Q: What does r2SCAN give for TiNbVB₆ (P-6m2)?
A: The shear modulus is 240 GPa and the Young's modulus is 552 GPa.

Q: What does r2SCAN give for CsSr₂LaNi₈P₈ (P4/nmm)?
A: The density is 5.47 g/cm³, the energy above competing phases is 26 meV/atom, the cohesive energy is 4.46 eV/atom and the states at Fermi level is 0.55 per eV per atom.

Q: What does r2SCAN+rVV10 give for HgCd₂Te₂Se(110) (Cmc2₁)?
A: The surface energy is 0.29 J/m².

Q: What does r2SCAN+rVV10 give for ZrSe₂(0001) (R-3m)?
A: The ionization energy is 5.96 eV.
As measured, ZrSe2 (P-3m1) has an ionisation energy of 6.12 eV (single crystal, (001) face, photoemission).